DFT results

orthorhombic Sc3InGaN5 (Imm2)
functional: r2SCAN+rVV10
atomic volume: 11.2 Å3/atom

SnHfS3 (Pnma)
functional: PBEsol
atomic volume: 22.9 Å3/atom
experimental value: volume = 23.42 Å³/atom (diffraction)

monoclinic KYSiSe3S (P21)
functional: r2SCAN
atomic volume: 27.3 Å3/atom

orthorhombic zirconium(IV) fluoride (Ccce)
functional: r2SCAN+D3(BJ)
atomic volume: 12.2 Å3/atom
experimental value: ZrF4 (P42/m): volume = 12.04 Å³/atom (293 K, diffraction)

monoclinic Zn2CdBeS2Te2 (Pm)
functional: HSE06
atomic volume: 24.1 Å3/atom

YPd2Bi (P4/mmm)
functional: PBEsol
atomic volume: 20.6 Å3/atom

trigonal La2SbBr2 (P-3m1)
functional: rev-vdW-DF2
atomic volume: 34.5 Å3/atom

monoclinic Mo2TaNb3Al2C6 (Pm)
functional: r2SCAN
atomic volume: 11.7 Å3/atom